Computed values

Task: estimate the PBEsol result for the (110) surface of zinc-blende GaAs (F-43m) (6.1 Å film).
Answer: EA 4.7 eV
When it is measured, the electron affinity is 4.07 eV (single crystal, (110) face, photoelectric threshold minus gap).

Q: What does HSEsol give for a (112̄0)-oriented In₃PAsSb surface (P3m1, #156) (6.6 Å film)?
A: The EA is 4.3 eV.

Q: What does r2SCAN+D3(BJ) give for a two-dimensional structure of ordered SnS₀.₅Se₁.₅ (P2₁/m, #11) (1 layer) (remark: doubtful)?
A: The EA is 5.3 eV.

Task: estimate the WC result for a two-dimensional structure of Bi₂Sb₂Se₃Te₃ (remark: doubtful).
Answer: EA 4.8 eV

Task: estimate the WC result for a two-dimensional structure of W₂MoTe₄Se₂.
Answer: EA 3.8 eV

Task: estimate the LDA result for a two-dimensional structure of ordered In₀.₅Ga₀.₅Se (R3m, #160) (1 layer) (remark: doubtful).
Answer: EA 4.6 eV

Task: estimate the HSEsol result for the (0001) surface of alpha-quartz SiO2 (P3221) (5.5 Å film).
Answer: EA 4.4 eV
In experiments on SiO2 (amorphous), the electron affinity is 0.9 eV (300 K, approximate).

Task: estimate the PBEsol result for a (110)-oriented Rb₂KScH₆ surface (Fm3̄m, #225) (9.7 Å film).
Answer: EA 2.1 eV

Task: estimate the HSE06@PBE result for a (110)-oriented chalcopyrite magnesium silicon nitride surface (8.2 Å film).
Answer: EA 2.5 eV

Task: estimate the PBE+D4 result for a two-dimensional structure of bismuth tellurium iodide (BiTeI) (P3m1, #156) (3 layers) (remark: doubtful).
Answer: EA 3.8 eV

Q: What does WC give for a (110)-oriented zinc-blende Si₀.₅Ge₀.₅ surface (F4̄3m, #216) (5.9 Å film, hydrogen-capped)?
A: The EA is 3.1 eV.

Q: What does LDA give for a (001)-oriented γ-tin difluoride surface (10.2 Å film)?
A: The EA is 2.9 eV.

Q: What does PBE give for the (100) surface of AlPO4 (I-4) (5.1 Å film)?
A: The EA is 2.6 eV.

Q: What does PBE give for the (110) surface of CdPdO2 (Pmna) (5.3 Å film)?
A: The EA is 4.4 eV.

Task: estimate the PBE+D3(BJ) result for a two-dimensional structure of BiSbSTe₂ (R3m, #160) (2 layers) (remark: doubtful).
Answer: EA 4.4 eV

Task: estimate the PBE result for a (110)-oriented chalcopyrite zinc germanium diarsenide surface (6.1 Å film).
Answer: EA 4.8 eV
In experiments on ZnGeAs2 (chalcopyrite, I-42d), the electron affinity is 4.2 eV.

Task: estimate the PBE result for the (010) surface of Al4As3F3 (Cm) (7.9 Å film).
Answer: EA 3.8 eV

Task: estimate the WC result for a (010)-oriented GeSi₂N₄ surface (P2₁/m, #11) (4.4 Å film).
Answer: EA 5.2 eV

Q: What does HSE03 give for a (0001)-oriented hexagonal trisodium phosphide surface (P6₃/mmc, #194) (13.3 Å film)?
A: The EA is 2.0 eV.

Task: estimate the PBE result for a two-dimensional structure of BiSbTe₃ (P2/m, #10) (2 layers).
Answer: EA 4.3 eV

Task: estimate the HSE06 result for a two-dimensional structure of tungsten(IV) sulfide (WS₂) (P6₃/mmc, #194) (2 layers).
Answer: EA 3.7 eV
Experimentally, WS2 (R3m) has an electron affinity of 3.62 eV (film, 1 layer, inverse photoemission with UPS).

Task: estimate the PW91 result for the (110) surface of rock-salt AgCl (Fm-3m) (21.2 Å film).
Answer: EA 4.6 eV
When AgCl (Fm-3m) is measured, the electron affinity is 3 eV.

Q: What does PBE give for the (110) surface of chalcopyrite AgAlSe2 (I-42d) (4.3 Å film)?
A: The EA is 3.6 eV.

Q: What does PBE give for a (112̄0)-oriented InScNP surface (R3m, #160) (5.6 Å film)?
A: The EA is 3.8 eV.

Task: estimate the HSEsol result for a (001)-oriented baddeleyite-type hafnium(IV) oxide surface (7.8 Å film) (remark: doubtful: the cells may differ in a second way, such as a distortion that only some of them made, so their differences needn't come from the stated change).
Answer: EA 2.6 eV
When HfO2 (phase not stated) is measured, the electron affinity is 2.5 eV.

Q: What does PBE give for a (100)-oriented TiSnO₄ surface (I4̄m2, #119) (5.8 Å film)?
A: The EA is 4.3 eV.

Q: What does r2SCAN+rVV10 give for a sheet of SnO (Pmn21) (1 layer)?
A: The EA is 2.8 eV.
Measurements on SnO (P4/nmm) find an electron affinity of 3.8 eV (printed film about 4 nm thick, UPS).

Q: What does PBE give for a sheet of SnSb2S2Te2 (under -0.5% of biaxial strain in its plane) (remark: doubtful)?
A: The EA is 4.0 eV.

Task: estimate the HSE06@PBE result for a (100)-oriented ordered Sn₀.₅Si₀.₅O₂ surface (Pmn2₁, #31) (5.9 Å film).
Answer: EA 5.8 eV

Q: What does WC give for a (010)-oriented K₂PbSiTe₄ surface (C2/m, #12) (4.2 Å film)?
A: The EA is 2.8 eV.

Task: estimate the vdW-DF2 result for a (0001)-oriented hexagonal lanthanum sesquioxide surface (P3̄m1, #164) (6.2 Å film).
Answer: EA 2.2 eV
In the lab, La2O3 (P-3m1) shows an electron affinity of 1.9 eV.

Task: estimate the HSE06@PBE result for a (112̄0)-oriented ordered Cd₀.₅Zn₀.₅Te surface (P3m1, #156) (4.5 Å film).
Answer: EA 3.0 eV